Computed values

GaAl4Sb5 (I-4m2, #119) by PET-MAD-S 1.6 (machine-learned potential) → Voigt–Reuss–Hill shear modulus 26.56 GPa, Young's modulus (Voigt–Reuss–Hill average) 67.79 GPa, elastic constant C11 91.57 GPa, elastic constant C12 21.14 GPa, elastic constant C13 38.82 GPa, elastic constant C33 74.04 GPa
cubic antiperovskite Ba3SnO by r2SCAN meta-GGA → Voigt–Reuss–Hill shear modulus 27.42 GPa, Young's modulus (Voigt–Reuss–Hill average) 67.16 GPa, elastic constant C11 75.27 GPa, elastic constant C12 23.39 GPa, elastic constant C44 28.45 GPa, polycrystalline Poisson's ratio ν (Hill average) 0.225
Cd5S4Se (R-3m, #166) by MACE-MPA-0 (machine-learned potential) → Voigt–Reuss–Hill shear modulus 29.36 GPa, Young's modulus (Voigt–Reuss–Hill average) 76.97 GPa, elastic constant C11 105.7 GPa, elastic constant C12 48.02 GPa, elastic constant C13 49.14 GPa, elastic constant C33 106.4 GPa
Ca4Bi3SbO14 (C2/m, #12) by SevenNet-0 (machine-learned potential) → Voigt–Reuss–Hill shear modulus 58.73 GPa, Young's modulus (Voigt–Reuss–Hill average) 149.7 GPa, highest Γ-point phonon frequency of the simulation cell 739.5 cm^-1, excess enthalpy over a mechanical mixture of Imma Ca2Bi2O7 and Imma Ca2Sb2O7 7.757 meV atom⁻¹, polycrystalline Poisson's ratio ν (Hill average) 0.275, polycrystalline longitudinal sound velocity 5.636 km s⁻¹
CdSe (P42/mnm, #136) by Stillinger-Weber (force field) → Voigt–Reuss–Hill shear modulus 23.69 GPa, Young's modulus (Voigt–Reuss–Hill average) 61.57 GPa, elastic constant C11 71.10 GPa, elastic constant C12 41.35 GPa, elastic constant C13 34.38 GPa, elastic constant C33 100.7 GPa [experiment: CdSe (P63mc): shear modulus = 15.3 GPa, Young's modulus = 50 GPa]
Zn3STe2 (Cc, #9) by PET-MAD-S 1.6 (machine-learned potential) → Voigt–Reuss–Hill shear modulus 26.94 GPa, Young's modulus (Voigt–Reuss–Hill average) 69.30 GPa, highest Γ-point phonon frequency of the simulation cell 290.1 cm^-1, polycrystalline Poisson's ratio ν (Hill average) 0.286, polycrystalline longitudinal sound velocity 4.115 km s⁻¹, transverse acoustic velocity vT in polycrystalline form 2.253 km s⁻¹
SrPdSb (P-6m2, #187) by PET-OMat-S (machine-learned potential) → Voigt–Reuss–Hill shear modulus 16.72 GPa, Young's modulus (Voigt–Reuss–Hill average) 45.59 GPa, elastic constant C11 103.6 GPa, elastic constant C12 74.97 GPa, elastic constant C13 39.22 GPa, elastic constant C33 50.25 GPa
IrGa4Al (I4/mcm, #140) by PET-OMat-S (machine-learned potential) → Voigt–Reuss–Hill shear modulus 43.35 GPa, Young's modulus (Voigt–Reuss–Hill average) 113.6 GPa, elastic constant C11 176.4 GPa, elastic constant C12 38.85 GPa, elastic constant C13 63.93 GPa, elastic constant C33 223.6 GPa
MgCu2GeSe4 (I-42m, #121) by DFT (PBEsol) → Voigt–Reuss–Hill shear modulus 22.87 GPa, Young's modulus (Voigt–Reuss–Hill average) 61.35 GPa, elastic constant C11 84.36 GPa, elastic constant C12 58.12 GPa, elastic constant C13 54.01 GPa, elastic constant C33 79.49 GPa
Zr2RuGa3 (P63/mmc, #194) by PET-OMat-S (machine-learned potential) → Voigt–Reuss–Hill shear modulus 74.94 GPa, Young's modulus (Voigt–Reuss–Hill average) 189.6 GPa, elastic constant C11 209.2 GPa, elastic constant C12 88.60 GPa, elastic constant C13 91.90 GPa, elastic constant C33 251.4 GPa
Mg3PtAu2 (P4/mmm, #123) by PET-MAD-S 1.6 (machine-learned potential) → Voigt–Reuss–Hill shear modulus 24.13 GPa, Young's modulus (Voigt–Reuss–Hill average) 66.18 GPa, elastic constant C11 91.50 GPa, elastic constant C12 84.03 GPa, elastic constant C13 81.15 GPa, elastic constant C33 96.91 GPa
Ti2PtSe6 (P-31m) by vdW-DF2 → Voigt–Reuss–Hill shear modulus 12.61 GPa, Young's modulus (Voigt–Reuss–Hill average) 32.90 GPa, elastic constant C11 82.80 GPa, elastic constant C12 27.25 GPa, elastic constant C13 12.10 GPa, elastic constant C33 27.24 GPa
BaSr3Cu2Si4O14 (Cm, #8) by HSE06 hybrid DFT → Voigt–Reuss–Hill shear modulus 44.64 GPa, Young's modulus (Voigt–Reuss–Hill average) 115.5 GPa, largest atomic spin magnetic moment 0.786 μB, excess enthalpy over a mechanical mixture of P-421m Ba2CuSi2O7 and P-421m Sr2CuSi2O7 0.063 meV atom⁻¹, polycrystalline Poisson's ratio ν (Hill average) 0.294, polycrystalline longitudinal sound velocity 6.041 km s⁻¹
FrNa2LiCu2P2 (C2/m) by PET-MAD-S 1.6 (machine-learned potential) → Voigt–Reuss–Hill shear modulus 15.54 GPa, Young's modulus (Voigt–Reuss–Hill average) 38.86 GPa, highest Γ-point phonon frequency of the simulation cell 504.7 cm^-1, polycrystalline Poisson's ratio ν (Hill average) 0.250, polycrystalline longitudinal sound velocity 3.467 km s⁻¹, transverse acoustic velocity vT in polycrystalline form 2.002 km s⁻¹
MgTi4N5 (Immm, #71) by SevenNet-l3i5 (machine-learned potential) → Voigt–Reuss–Hill shear modulus 153.1 GPa, Young's modulus (Voigt–Reuss–Hill average) 386.8 GPa, polycrystalline Poisson's ratio ν (Hill average) 0.263, polycrystalline longitudinal sound velocity 9.849 km s⁻¹, transverse acoustic velocity vT in polycrystalline form 5.585 km s⁻¹, Debye characteristic temperature from elastic data 867.8 K
Fe2MoMn (Immm, #71) by PET-OMat-S (machine-learned potential) → Voigt–Reuss–Hill shear modulus 75.17 GPa, Young's modulus (Voigt–Reuss–Hill average) 197.1 GPa, elastic constant C11 305.2 GPa, elastic constant C12 67.45 GPa, elastic constant C13 148.7 GPa, elastic constant C33 226.3 GPa
BaCaCdAs2 (Cmc21, #36) by PET-OMat-S (machine-learned potential) → Voigt–Reuss–Hill shear modulus 25.37 GPa, Young's modulus (Voigt–Reuss–Hill average) 62.77 GPa, polycrystalline Poisson's ratio ν (Hill average) 0.237, polycrystalline longitudinal sound velocity 3.826 km s⁻¹, transverse acoustic velocity vT in polycrystalline form 2.247 km s⁻¹, Debye characteristic temperature from elastic data 241.2 K
In5GaP4Sb2 (Cm, #8) by MACE-MPA-0 (machine-learned potential) → Voigt–Reuss–Hill shear modulus 23.67 GPa, Young's modulus (Voigt–Reuss–Hill average) 62.14 GPa, highest Γ-point phonon frequency of the simulation cell 316.7 cm^-1, excess enthalpy over a mechanical mixture of Cm Ga3P2Sb and Cm In3P2Sb 3.506 meV atom⁻¹, polycrystalline Poisson's ratio ν (Hill average) 0.313, empirical-model Hv 3.574 GPa
NbMo (Fd-3m, #227) by PET-OMat-S (machine-learned potential) → Voigt–Reuss–Hill shear modulus 60.86 GPa, Young's modulus (Voigt–Reuss–Hill average) 166.6 GPa, elastic constant C11 332.0 GPa, elastic constant C12 151.2 GPa, elastic constant C44 46.47 GPa, polycrystalline Poisson's ratio ν (Hill average) 0.369
YNbAsO (P4/nmm, #129) by SevenNet-0 (machine-learned potential) → Voigt–Reuss–Hill shear modulus 25.51 GPa, Young's modulus (Voigt–Reuss–Hill average) 64.08 GPa, elastic constant C11 107.8 GPa, elastic constant C12 45.81 GPa, elastic constant C13 18.68 GPa, elastic constant C33 51.20 GPa
In2AlGa3N2As4 (P1, #1) by PET-OMat-S (machine-learned potential) → Voigt–Reuss–Hill shear modulus 38.43 GPa, Young's modulus (Voigt–Reuss–Hill average) 97.97 GPa, highest Γ-point phonon frequency of the simulation cell 647.3 cm^-1, excess enthalpy over a mechanical mixture of Cm InAl2NAs2 and Cm InGa2NAs2 5.811 meV atom⁻¹, polycrystalline Poisson's ratio ν (Hill average) 0.275, empirical-model Hv 5.803 GPa
Hf6Sn2Ge (P-62m, #189) by SevenNet-0 (machine-learned potential) → Voigt–Reuss–Hill shear modulus 22.65 GPa, Young's modulus (Voigt–Reuss–Hill average) 63.70 GPa, elastic constant C11 154.6 GPa, elastic constant C12 110.1 GPa, elastic constant C13 101.0 GPa, elastic constant C33 112.5 GPa
Zn3Al3AsP2S3 (Cm, #8) by PET-OMat-S (machine-learned potential) → Voigt–Reuss–Hill shear modulus 39.29 GPa, Young's modulus (Voigt–Reuss–Hill average) 99.44 GPa, highest Γ-point phonon frequency of the simulation cell 440.8 cm^-1, excess enthalpy over a mechanical mixture of R3m ZnAlAsS and R3m ZnAlPS -0.112 meV atom⁻¹, polycrystalline Poisson's ratio ν (Hill average) 0.266, polycrystalline longitudinal sound velocity 6.047 km s⁻¹
GdScO3 (P21/m, #11) by MACE-MPA-0 (machine-learned potential) → Voigt–Reuss–Hill shear modulus 42.25 GPa, Young's modulus (Voigt–Reuss–Hill average) 106.9 GPa, polycrystalline Poisson's ratio ν (Hill average) 0.265, polycrystalline longitudinal sound velocity 4.835 km s⁻¹, transverse acoustic velocity vT in polycrystalline form 2.733 km s⁻¹, Debye characteristic temperature from elastic data 369.5 K [experiment: GdScO3 (Pnma): longitudinal speed of sound = 6.57 km/s (averaged as for a polycrystal, from the elastic constants), transverse speed of sound = 3.554 km/s]
MnNi3Ga (C2/c) by PET-OMat-S (machine-learned potential) → Voigt–Reuss–Hill shear modulus 68.06 GPa, Young's modulus (Voigt–Reuss–Hill average) 176.2 GPa, polycrystalline Poisson's ratio ν (Hill average) 0.294, polycrystalline longitudinal sound velocity 5.231 km s⁻¹, transverse acoustic velocity vT in polycrystalline form 2.824 km s⁻¹, Debye characteristic temperature from elastic data 413.4 K
Fe4Pd4Ni (I4/mmm, #139) by PET-OMat-S (machine-learned potential) → Voigt–Reuss–Hill shear modulus 50.30 GPa, Young's modulus (Voigt–Reuss–Hill average) 136.3 GPa, elastic constant C11 236.0 GPa, elastic constant C12 107.0 GPa, elastic constant C13 138.5 GPa, elastic constant C33 175.1 GPa
Ti4Ni3PtGe4 (P-43m, #215) by HSE06 hybrid DFT → Voigt–Reuss–Hill shear modulus 86.51 GPa, Young's modulus (Voigt–Reuss–Hill average) 221.1 GPa, excess enthalpy over a mechanical mixture of F-43m TiPtGe and F-43m TiNiGe 19.96 meV atom⁻¹, polycrystalline Poisson's ratio ν (Hill average) 0.278, polycrystalline longitudinal sound velocity 6.053 km s⁻¹, transverse acoustic velocity vT in polycrystalline form 3.358 km s⁻¹
Mn3CoSi (P213, #198) by PET-OMat-S (machine-learned potential) → Voigt–Reuss–Hill shear modulus 83.39 GPa, Young's modulus (Voigt–Reuss–Hill average) 214.6 GPa, elastic constant C11 275.2 GPa, elastic constant C12 113.5 GPa, elastic constant C44 85.10 GPa, polycrystalline Poisson's ratio ν (Hill average) 0.286
Mg4Zn3O7 (Imm2, #44) by DFT (PBEsol) → Voigt–Reuss–Hill shear modulus 95.57 GPa, Young's modulus (Voigt–Reuss–Hill average) 241.4 GPa, polycrystalline Poisson's ratio ν (Hill average) 0.263
AgAlO2 (I-42d, #122) by DFT (PBEsol) → Voigt–Reuss–Hill shear modulus 15.64 GPa, Young's modulus (Voigt–Reuss–Hill average) 45.08 GPa, elastic constant C11 154.7 GPa, elastic constant C12 128.5 GPa, elastic constant C13 111.2 GPa, elastic constant C33 141.6 GPa
Co2PtNi2Al5 (P4/mmm) by MACE-MPA-0 (machine-learned potential) → Voigt–Reuss–Hill shear modulus 71.27 GPa, Young's modulus (Voigt–Reuss–Hill average) 189.3 GPa, elastic constant C11 245.9 GPa, elastic constant C12 147.4 GPa, elastic constant C13 162.5 GPa, elastic constant C33 216.2 GPa
CaMgTe2O8 (P-3m1, #164) by r2SCAN meta-GGA → Voigt–Reuss–Hill shear modulus 18.90 GPa, Young's modulus (Voigt–Reuss–Hill average) 52.26 GPa, elastic constant C11 137.2 GPa, elastic constant C12 82.44 GPa, elastic constant C13 41.09 GPa, elastic constant C33 92.72 GPa